Simulation summary

| Crystal | Symmetry | System | expt. | Functional | Result |
|---|---|---|---|---|---|
| BaMg2SbAs | C2/m | - | - | GGA-PBEsol | mean electron mass 0.35 m_e |
| Ti | Fm-3m | - | Ti (P63/mmc): plasma energy 2.52 eV (Drude fit by eye to infrared optical constants) | GGA-PBE | density of states within about 0.2 eV of the Fermi level 1.715 states/eV per atom; mean Fermi velocity 3.400 10⁵ m/s; Drude plasma energy (mean over directions) 5.739 eV; resistivity times mean free path, ρλ (mean over directions) 5.515 10⁻¹⁶ Ω m² |
| trigonal C1 Hf1 O1 Zr1 | No. 156 | on the lattice of HfZrCN | - | GGA-PBEsol | resistivity from phonons at 300 K (in the basal plane) 57.93 μΩ cm; resistivity from phonons at 300 K (along c) 25.41 μΩ cm; electron-phonon coupling constant λ 0.447; electrons' mean free path at 300 K 6.319 nm |
| tetragonal In2 Ti1 | No. 139 | - | - | GGA-PBE | volume 21.7 Å³/atom |